Simulation summary

Task: estimate the PET-OMat-S (machine-learned potential) result for Cu3AsS4 (space group P-43m).
Answer: formation energy from the elements 0.02 eV per atom
As measured, Cu3AsS4 (enargite, Pmn21) has a formation enthalpy of -179 kJ/mol (298.15 K).

Q: What does PET-OMAD-S+D3(BJ) (machine-learned potential) give for TiCl$_4$ (space group P2/c)?
A: The volume per atom is 23.0 A^3/atom.
When TiCl4 (P21/c) is measured, the volume is 29.62 Å³/atom (150 K, diffraction).

Q: What does PBE+D3 give for LiAgClBr (space group P4/mmm) (biaxially strained by +2.4% in the (100) plane)?
A: The volume per atom is 21.8 A^3/atom.

Q: What does PBEsol give for HfZnO$_3$ (space group R32) (uniaxial strain ∥ [0001]: +1.5%)?
A: The electron band mass is 0.36 m_e.

Q: What does PBEsol+U give for Pb2ZrTiO6 (space group Amm2) (+2% uniaxial strain along [100])?
A: The electron band mass is 0.30 m_e.

Q: What does PET-OMAD-S (machine-learned potential) give for In$_3$P$_2$As (space group P3m1)?
A: The bulk elastic modulus is 61 GPa.

Q: What does r2SCAN give for CdMn$_3$Te$_4$ (space group P$\bar{3}$m1) (NM calculation) (remark: doubtful: it includes the strain energy of another functional's geometry)?
A: The E − E$_{FM}$ (FM-initialized reference) is 1700 meV per Mn atom.

Q: What does SCAN give for Mo3SnS8 (space group Pmm2)?
A: The N(E) within ~0.4 eV of E$_F$ is 0.195 states/eV per atom.

Q: What does PBEsol give for Li$_2$TaNbO$_6$ (space group R3)?
A: The calculated band gap E$_g$ is 3.27 eV.

Task: estimate the PBE result for orthorhombic LaTaO$_4$ (biaxially strained by -1.5% in the (001) plane) (remark: doubtful).
Answer: reciprocal of the direction-averaged inverse hole effective mass 2.442 m_e

Task: estimate the LDA result for WC (space group P6$_3$mc) (biaxially strained by +2.4% in the (0001) plane).
Answer: N(E) within ~0.2 eV of E$_F$ 0.449 states/eV per atom, E$_{strained}$ − E$_{unstrained}$ 25.01 meV/atom and average in-plane stress (tensile positive) 14.52 GPa

Task: estimate the PBEsol result for Pb$_4$Sn$_2$Nb$_2$O$_{13}$ (space group Imm2).
Answer: reciprocal of the direction-averaged inverse hole effective mass 1.157 m_e

Q: What does r2SCAN give for ordered PbS$_{0.75}$Se$_{0.25}$ (space group R$\bar{3}$m) (remark: doubtful: it includes the strain energy of another functional's geometry)?
A: The formation energy from the elements is -0.68 eV per atom.

Q: What does revPBE give for InSn (space group P6$_3$/mmc)?
A: The N(E) within ~0.2 eV of E$_F$ is 0.524 states/eV per atom.

Q: What does vdW-DF-C09 give for LiBiPb$_2$O$_6$ (space group R3) (-1.5% (0001) biaxial strain, out-of-plane dimension fixed)?
A: The E$_{strained}$ − E$_{unstrained}$ is 4.646 meV/atom and the average in-plane stress (tensile positive) is -3.621 GPa.

Task: estimate the LDA result for Li4PCl (space group R-3m) (+1% biaxial strain in the (0001) plane).
Answer: electron band mass 0.31 m_e